compound & symmetry & system & method & remark & result & expt. \\
\hline
Ti$_3$Mo$_2$Pt & No. 123 & P = 4 GPa & GGA-PBEsol & without LO-TO splitting & highest zone-center phonon 305 cm⁻¹ & - \\
TiPtS$_2$Se$_2$ & No. 164 & - & rVV10 & - & elastic constant C33 41.06 GPa; elastic constant C44 14.18 GPa; Poisson's ratio (Hill average) 0.271 & - \\
AlN & No. 136 & - & RPA@r2SCAN & - & formation energy -1.6 eV per atom & AlN (hexagonal, P63mc): formation enthalpy -318.6 kJ/mol \\
NiRu$_3$ & No. 12 & - & HSE06 & - & bulk modulus 317 GPa & - \\
TaW$_3$ & No. 71 & - & r²SCAN & - & formation energy -0.1 eV per atom & - \\
ZrCuAl & No. 194 & in the unit cell of TiCuAl & vdW-DF3-opt1 & - & density of states within about 0.2 eV of the Fermi level 0.684 states/eV per atom & - \\
NbReS3Se & P3m1 & - & HSE06+D3(BJ) & - & formation energy -0.8 eV per atom & - \\
CsCuS & No. 194 & - & TASK & - & hole mass (harmonic mean over directions) 0.413 m_e & - \\
AgAlSe2 & P-4m2 & +1.2% biaxial strain in the (001) plane & M06-SX & - & calculated smallest direct gap 1.966 eV & unstrained AgAlSe2 (I-42d): band gap 2.55 eV \\
Rb$_2$AgInF$_6$ & No. 225 & - & WC & - & lowest optical phonon at the zone centre (negative if imaginary) -86.31 cm⁻¹ & - \\
La$_2$NiN$_2$ & No. 139 & - & PBEsol+SOC & - & density of states within about 0.2 eV of the Fermi level 0.271 states/eV per atom & - \\
InAl$_2$NAs$_2$ & No. 156 & - & LDA & without LO-TO splitting & highest zone-center phonon 687 cm⁻¹ & - \\
BeZn4Se3Te2 & Imm2 & -1.5% uniaxial strain along [010] & PET-OMat-S (machine-learned potential) & - & energy relative to the unstrained cell 1.301 meV/atom; uniaxial stress, positive in tension -1.151 GPa & - \\
H & No. 205 & P = 4 GPa & HSE06+D3 & - & calculated smallest direct gap 11.30 eV & H2 (P63/mmc) at ambient pressure: band gap 14.5 eV (vacuum-ultraviolet absorption) \\
2H-barium nickelate & - & ε$_{biax}$ = +1% in the (0001) plane & r²SCAN & - & volume 13 Å³ per atom & unstrained BaNiO3 (P63/mmc): volume 13.20 Å³/atom (diffraction) \\
Cr$_2$SiMoC$_4$ & No. 156 & - & GGA-PBEsol & - & magnetic moment 0.3 μB per atom & - \\
AlInGa2N2As2 & Pm & (001) in-plane biaxial strain of +4.5% & r²SCAN & - & lowest optical phonon at the zone centre (negative if imaginary) 85.20 cm⁻¹ & - \\
YIn$_3$O$_6$ & No. 146 & - & HSE06 & - & volume 13 Å³ per atom & - \\
V$_2$MoN$_3$ & No. 155 & - & PET-MAD-S 1.6 (machine-learned potential) & - & formation energy -1.1 eV per atom & - \\
Zr$_2$Ir$_2$BiSb & No. 115 & - & r²SCAN & - & hole mass (harmonic mean over directions) 0.277 m_e & - \\
Cr2Mn3Al & P4/mmm & +3% biaxial strain in the (001) plane & r²SCAN & - & density of states within about 0.2 eV of the Fermi level 0.499 states/eV per atom; energy relative to the unstrained cell 31.72 meV/atom; mean in-plane stress, positive in tension 14.49 GPa & - \\
GaInAsSb & No. 156 & under biaxial strain of +0.75% in the (11$\bar{2}$0) plane & PET-MAD-S 1.6 (machine-learned potential) & - & volume 29 Å³ per atom & - \\
ZrTa$_2$SiC$_2$ & No. 186 & in the unit cell of ZrTa$_2$AlC$_2$ & GGA-PBEsol & - & density of states within about 0.4 eV of the Fermi level 0.381 states/eV per atom & - \\
LuYTl2Te3S & Pm & - & GGA-PBEsol & doubtful & electron effective mass 0.72 electron masses & - \\